Simulation summary

| Crystal | Space group | Case | Method | Remark | Result | measured |
|---|---|---|---|---|---|---|
| Bi5SeS4 | Immm | - | PBEsol | - | formation energy -0.2 eV/atom | - |
| C4H10O | P1 | at 1.5 GPa | rVV10 | doubtful | lattice constant b 5.273 Å; change in volume -8.384 % | C4H10O (P1): a = 5.101, b = 5.531, c = 9.032 Å (110 K, powder X-ray diffraction, on the paper's own axes) |
| Li2GeSe3 | Imm2 | - | r2SCAN | - | hole mass (harmonic mean over directions) 0.936 m_e | - |
| WPd3 | Pm-3n | - | PET-OMat-S (machine-learned potential) | - | shear modulus (Hill average) 57.37 GPa; Young's modulus (Hill average) 158.0 GPa; elastic constant C11 418.1 GPa; elastic constant C12 111.8 GPa; elastic constant C44 25.46 GPa; Poisson's ratio (Hill average) 0.377 | - |
| Tl2ZnSnSe4 | I-42m | - | PBEsol | - | lattice constant a 7.976 Å; lattice constant c 6.562 Å; density 7.229 g/cm³; mean distance to the nearest neighbour 2.704 Å | - |
| CsKTeF6 | P312 | applied [0001]–[11-20] shear of +1.2% | PBEsol+D3 | - | theoretical band gap 4.1 eV | - |
| hexagonal Ti3Sn | - | +0.75% uniaxial strain parallel to [0001] | r2SCAN | - | mean transverse strain -0.173 % | - |
| TiCoGe | P6_3/mmc | - | MACE-MPA-0 (machine-learned potential) | - | formation energy -0.6 eV/atom | - |